hexagonal GaTe, 2D sheet, 1 layer by rev-vdW-DF2 → calculated lowest direct bandgap 1.771 eV; vs expt.: GaTe (P63/mmc): smallest direct gap 1.45 eV (film, optical transmission)
Al3 Ga2 In1 Te6, V_Te (q = 0) (next to 3 Al) in a sheet, 36-atom cell by PBEsol+D3 (remark: doubtful) → CBM depth below vacuum 4.43 eV
trigonal Fe1 Mn1 Ni1 in P3m1 by MACE-MPA-0 (machine-learned potential) → C44 70.95 GPa, Poisson's ratio ν_H in the Hill approximation 0.259, longitudinal sound velocity v_l (polycrystalline) 5.196 km s⁻¹, polycrystalline shear wave velocity 2.965 km s⁻¹, θ_D from the mean sound velocity 439.4 K
CoZn in P-6m2, (11-20) surface, 6.4 Å film by PBEsol → calculated band-gap energy 0.00 eV
AuMnSn in F-43m, neutral Sn vacancy, 24-atom cell, from the pure elements by BLYP (remark: doubtful: it includes the strain energy of another functional's geometry) → E_f 1.18 eV
Cr1 Te1, slab model of the (10-10) surface, about 10 Å thick by LDA (VWN) → net spin moment 1.79 μB/atom
orthorhombic Fe2 Ni2 Pd1 Pt3 in Cmmm, Fe_Ni (q = 0), 32-atom cell, from the pure elements by PBE → E_f -0.02 eV
trigonal As1 In3 P2 in P3m1, (11-20) surface, 6.3 Å film by LDA → CBM depth below vacuum 4.88 eV
KTiSe2 in R3m by PBEsol → density of states N(E) averaged over approximately E_F ± 0.2 eV 0.504 states/eV per atom, average v_F 2.211 10⁵ m/s, spin polarization around the Fermi energy 34.37 %, maximum atom-resolved spin moment 0.648 μB
trigonal ordered In0.5Ga0.5Sb in P3m1, (11-20) surface, 4.5 Å film by PBE (remark: doubtful: it includes the strain energy of another functional's geometry) → γ_surf 0.31 J/m²
monoclinic ordered Sn0.75Si0.25O2 in C2/m, V_O (q = 0) (next to 1 Si), 36-atom cell by PBEsol → calculated widest DOS gap near the Fermi level E_F 1.363 eV, calculated E_LUMO − E_HOMO 1.363 eV
BeGa2Ti3 in P-3m1 by PBE → density of states N(E) averaged over approximately E_F ± 0.4 eV 0.941 states/eV per atom